First-principles data

Na5UO5 [C2/m] | r2SCAN | volume: 14 Å³/atom
RuIr2Te6 [C2/m] | HSE06 | volume: 23 Å³/atom
γ′-TaCo3 | r2SCAN | volume: 12 Å³/atom [measured: volume 12.36 Å³/atom (diffraction)]
Gd2ReO5 [P4/n] | r2SCAN | volume: 13 Å³/atom [measured: volume 13.13 Å³/atom (diffraction)]
SrLaFeO4 [I4mm] | HSE06 | volume: 13 Å³/atom
CaHoV2O6 [Pc] | r²SCAN+U | volume: 11 Å³/atom
Heusler Co2TiSn | r2SCAN | volume: 14 Å³/atom [measured: volume 14.02 Å³/atom (diffraction)]
berlinite (AlPO4) [P3121] | r2SCAN | volume: 13 Å³/atom [measured: volume 12.86 Å³/atom (diffraction)]
AgGaGeSe4 [I-4] | r²SCANh | volume: 25 Å³/atom
CdAlBiTe [R3m] | r2SCAN | volume: 34 Å³/atom
PaSc3Ru3 [R3m] | r2SCAN | volume: 19 Å³/atom
MgMoO4·H2O [P-1] | r2SCAN | volume: 12 Å³/atom [measured: volume 11.79 Å³/atom (diffraction)]
PdPb2 [I4/mcm] | r²SCAN+rVV10 | volume: 23 Å³/atom [measured: volume 22.95 Å³/atom (diffraction)]
Rb2CrO3 [Cmce] | r2SCAN | volume: 19 Å³/atom
BaMn2P2 [I4/mmm] | r2SCAN | volume: 21 Å³/atom [measured: volume 21.29 Å³/atom (diffraction)]
Tl3TaO4 [Imm2] | r²SCANh | volume: 21 Å³/atom
Pd7InGa2 [I4/mmm] | r²SCAN+rVV10 | volume: 16 Å³/atom
CdAsP [I212121] | HSEsol | volume: 23 Å³/atom
YNi5Zn7 [Imm2] | r2SCAN | volume: 13 Å³/atom
Y2CTe [R-3m] | r2SCAN | volume: 22 Å³/atom
RbCuTe3 [P-1] | HSE06 | volume: 34 Å³/atom
KSmB12 [Fm-3m] | PBEsol | volume: 10 Å³/atom
Hf2AsTe2 [R-3m] | r²SCAN+rVV10 | volume: 26 Å³/atom
antiperovskite Ca3GeN | PBEsol | volume: 21 Å³/atom [measured: volume 21.53 Å³/atom (diffraction)]
CoNi2 [Immm] | r2SCAN | volume: 11 Å³/atom
AgGaSnS4 [I-4] | r2SCAN | volume: 24 Å³/atom
Cs2Rb4O [I4/mmm] | r2SCAN | volume: 76 Å³/atom
PtGe2 [Pnnm] | optB86b-vdW | volume: 18 Å³/atom [measured: volume 17.39 Å³/atom (diffraction)]
HfZr3N4 [R-3m] | r2SCAN | volume: 12 Å³/atom
Li6MgPb2 [P-3m1] | r2SCAN | volume: 19 Å³/atom
SrCaGe [Pnma] | r2SCAN | volume: 30 Å³/atom [measured: volume 30.77 Å³/atom (diffraction)]
Sc3SeS2 [Immm] | r2SCAN | volume: 19 Å³/atom